First-principles data

Compound  Space group  System  Functional  Result  measured
Hg3S2Cl2  F222  -  r2SCAN  volume 28.5 Å³/atom  Hg3S2Cl2 (I213): volume = 25.60 Å³/atom (diffraction)
NaCdMoF6  P312  -  r2SCAN  largest atomic moment 1.73 μB; magnetisation 0.00 T; lead of parallel spins over the best other order -2 meV per magnetic atom  -
double perovskite Ba2ScNbO6  Fm-3m  temperature: 300  Boltzmann equation in PET-MAD, on a structure that the potential relaxed and DFT didn't  mean lattice thermal conductivity at 300 K by the Boltzmann equation in a learned potential 7.23 W/(m K); lattice thermal conductivity in its best direction at 300 K by the Boltzmann equation in a learned potential 7.23 W/(m K); lattice thermal conductivity in its worst direction at 300 K by the Boltzmann equation in a learned potential 7.23 W/(m K); ratio of the best direction's lattice thermal conductivity to the worst's at 300 K by the Boltzmann equation in a learned potential 1.00; mean lattice thermal conductivity with one isotope of each element at 300 K by the Boltzmann equation in a learned potential 7.25 W/(m K); mean width of the phonons, as a share of their frequency, at 300 K by the Boltzmann equation in a learned potential 2.2 %  -
MnNi6Ge4Si2  P6/mmm  -  PBE  formation energy -0.29 eV/atom  -
Na2MgGe5  P1  -  r2SCAN  formation energy -0.08 eV/atom  -
CsCr2NS2  Pmm2  -  PBE  density 4.53 g/cm³; energy above competing phases 27 meV/atom; cohesive energy 4.13 eV/atom  -
beta-sodium manganese(III) oxide  -  -  PBE  largest atomic moment 3.05 μB; magnetisation 0.00 T; lead of parallel spins over the best other order -151 meV per magnetic atom  NaMnO2 (C2/m): ordered moment = 2.92 μB (for Mn, neutron powder diffraction)
MgBe2N2  I4/mcm  -  r2SCAN+rVV10  density 2.04 g/cm³; energy above competing phases 436 meV/atom; cohesive energy 4.66 eV/atom  -
CsAuO2  Cmcm  -  r2SCAN+rVV10  volume 23.6 Å³/atom  -
europium digermanide (EuGe2)  P-3m1  -  r2SCAN  magnetic moment 0.00 μB/atom  -
Sr3In2As4  Pnnm  -  HSE06  calculated least direct gap 0.80 eV  -
CuScSe2  P3m1  -  HSEsol  magnetic moment 0.00 μB/atom  -
Ruddlesden-Popper Sr2ZrO4  I4/mmm  -  r2SCAN+rVV10  formation energy -3.44 eV/atom  -
HgPdF4  I4/mcm  -  HSE06 under pressure (with r2SCAN's cells and pressures)  least direct HSE06 gap's slope with the logarithm of the volume -4.22 eV  -
TmAlSi  Cmcm  -  r2SCAN  formation energy -0.66 eV/atom  -
YFeN2  Pnma  -  r2SCAN  calculated band gap 0.53 eV  -
Eu2CrTaO6  P21/c  -  PBE  density 8.52 g/cm³; energy above competing phases -27 meV/atom; cohesive energy 6.27 eV/atom; states at Fermi level 0.25 per eV per atom  -
Rb2TaO3F  I4mm  -  HSEsol  volume 16.1 Å³/atom  -
Hg2CdIn  C222  -  r2SCAN  magnetic moment 0.00 μB/atom  -
Mn6P2N  C2/m  -  PBEsol  volume 10.3 Å³/atom  -
Cs2InCl5  P4/mmm  -  r2SCAN+rVV10  volume 34.4 Å³/atom  -
ReOs3B2  P3m1  -  r2SCAN  shear modulus 259 GPa; Young's modulus 636 GPa  -
Ca2P3I  C2/c  -  r2SCANh  calculated band gap 1.59 eV  -
ZnCl2  R-3m  -  r2SCAN+rVV10  formation energy -1.41 eV/atom  ZnCl2 (phase not stated): formation enthalpy = -415.05 kJ/mol (298.15 K)
Zr2MnIrSi2  Pmn21  -  r2SCAN  volume 16.1 Å³/atom  -
cryolite-type Na3ScCl6  -  -  r2SCAN  shear modulus 12.5 GPa; Young's modulus 32 GPa  -
Hg7Ga11Ge7P25  P1  -  r2SCAN  formation energy -0.22 eV/atom  -
TaFe4As2  P42/mnm  -  r2SCAN  density 9.88 g/cm³; energy above competing phases 210 meV/atom; cohesive energy 4.65 eV/atom; states at Fermi level 0.65 per eV per atom  -
Au2HfAl  Fm-3m  -  r2SCAN  volume 17.8 Å³/atom  -
Ba2OsO6  Fm-3m  -  PBE  density 6.53 g/cm³; energy above competing phases -60 meV/atom; cohesive energy 5.35 eV/atom  -
LiBC3  Cmmm  -  r2SCAN  calculated band gap 0.00 eV  -
Rb3NiO2(O2)2  C2  -  r2SCAN+U  magnetic moment 0.30 μB/atom  -